ScCl (R-3m), 2D slab, 1 ML / rVV10 / work function 4.7 eV
FeCoAl (P3m1), neutral Al-on-Co antisite (14-fold site), 36 atoms/cell / LDA / density of states within about 0.4 eV of the Fermi level 0.770 states/eV per atom / spin polarisation near the Fermi level -4.62 % / net spin moment of the cell 26.92 μB / largest spin moment on one atom 2.478 μB
TiMn<sub>2</sub>Al(110) slab (Fm-3m), d<sub>slab</sub> = 10.4 Å / vdW-DF-cx (remark: doubtful) / density of states within about 0.2 eV of the Fermi level 0.996 states/eV per atom / spin polarisation near the Fermi level -47.75 % / largest spin moment on one atom 2.808 μB
W2Se3Te (P-6m2), neutral Te-on-Se antisite (site 1 of 3), 36-atom cell, from the pure elements / HSE (remark: doubtful: it includes the strain energy of another functional's geometry) / formation energy 0.8 eV
W<sub>3</sub>Ag (Pm-3m), neutral Ag-on-W antisite, tungsten-rich, 32 atoms/cell / LDA / formation energy -1.0 eV
CuAg3Zn2Ge2Se8 (C2) / GGA-PBEsol / formation energy -0.3 eV per atom
Mg<sub>2</sub>Y<sub>6</sub>C(001) slab (C2/m), d<sub>slab</sub> = 22.7 Å / GGA-PBEsol / work function 3.7 eV
Ba<sub>2</sub>H<sub>3</sub>Br (P-3m1), Cl-on-Br substitution, 1 of 9 replaced / B1WC / calculated widest gap near the Fermi level 3.090 eV / calculated gap between filled and empty levels 3.090 eV
MnTeMoO<sub>6</sub>, neutral Mo vacancy defect in a sheet, 36 atoms/cell / r2SCAN+rVV10 / net spin moment of the cell 20 μB / largest spin moment on one atom 4.240 μB
BaMoWO<sub>6</sub> (P312) / LDA / calculated band gap 0.0 eV
ordered BaMo<sub>0.5</sub>W<sub>0.5</sub>O<sub>3</sub> (Fm-3m) / PET-OMat-S (machine-learned potential) / bulk modulus 144 GPa
H2MnPO5 (C2/c), S substituting for O (next to 1 P), 1 in 20 / PBEsol+U (remark: not the ground state) / net spin moment of the cell 16 μB / largest spin moment on one atom 3.991 μB
PtCuAl, (110) surface slab, film thickness ~8 Å / HISS / calculated band gap 0.0 eV
Ba<sub>2</sub>Cu<sub>2</sub>CoO<sub>2</sub>Se<sub>2</sub> (I4/mmm) / PBEsol+DMFT / calculated band gap 0.3 eV
PbCdSn<sub>2</sub>Te<sub>4</sub>(010) slab (C2/m), d<sub>slab</sub> = 8.8 Å / r²SCAN / ionization energy 4.7 eV
NbMoCN (P-6m2), Sb-on-Mo substitution, 1 of 8 replaced / r²SCAN / density of states within about 0.4 eV of the Fermi level 0.407 states/eV per atom
Mg2CdZnO4 (Cm), (010) surface, 8.3 Å film / HISS / calculated band gap 3.9 eV
La3AuS6 (P-1), (110) surface, 14.2 Å film / HISS+SOC / calculated band gap 2.0 eV
Ge<sub>3</sub>Bi<sub>10</sub>Se<sub>2</sub>Te<sub>21</sub> (Cm), middle one of the dopant pairs / SevenNet-0 (machine-learned potential) (remark: doubtful: it includes the strain energy of another functional's geometry) / interaction energy of the pair (negative for attraction) 0.367 eV
ordered Ga<sub>0.4</sub>Al<sub>0.6</sub>N (C2/m) / HSE / calculated smallest direct gap 4.257 eV; vs experiment: Ga0.4Al0.6N (alloy, wurtzite, P63mc): band gap = 4.72 eV (film, 295 K, optical transmission)
CuZn2P2O8 (P-1) / PBEsol+DMFT / largest lasting moment of a d shell in the paramagnet 0.871 μB / largest instantaneous moment of a d shell 0.942 μB
Zn<sub>2</sub>Cr<sub>3</sub>O<sub>8</sub>(100) slab (C2/m), d<sub>slab</sub> = 14.2 Å / rMS-RPBEl / work function 5.3 eV
Mn2FePt2Ni7 (Cmmm) / AM05 / density of states within about 0.4 eV of the Fermi level 0.978 states/eV per atom / spin polarisation near the Fermi level -3.41 % / largest spin moment on one atom 3.376 μB
Fe<sub>5</sub>B<sub>2</sub>Ge (I4/mcm) / MACE-MPA-0 (machine-learned potential) / bulk modulus 193 GPa
AsSe<sub>2</sub> (C2/m), 2D slab, 1 ML / r2SCAN+D3(BJ) / cleavage energy 0.3 J/m²
SrPdP (P-6m2) / GGA-PBEsol / lowest optical phonon at the zone centre (negative if imaginary) 115.6 cm⁻¹
Mg<sub>3</sub>Pd<sub>4</sub>Al<sub>2</sub> (P-3m1) / GGA-PBEsol (remark: without LO-TO splitting) / highest zone-center phonon 320 cm⁻¹
Hf<sub>2</sub>AuSi<sub>2</sub> (P4/mbm) / GGA-PBEsol / volume 17 Å³ per atom
Pt<sub>2</sub>Te<sub>3</sub> (R-3m), Cd-on-Pt substitution (next to 3 Pt and 3 Te), 1 of 16 replaced / r²SCAN / density of states within about 0.4 eV of the Fermi level 0.322 states/eV per atom
SrMg<sub>4</sub>Ga<sub>2</sub> (Cmmm), neutral Sr vacancy defect, 42 atoms/cell / r²SCAN / density of states within about 0.4 eV of the Fermi level 0.426 states/eV per atom
BaCaZn4O6 (C2/m) / GGA-PBEsol (remark: doubtful) / hole mass (harmonic mean over directions) 1.029 m_e
RbNbAsO<sub>5</sub>Cl(100) slab (P4/nmm), d<sub>slab</sub> = 13.4 Å / r2SCAN+D3(BJ)-ATM / surface energy 0.5 J/m²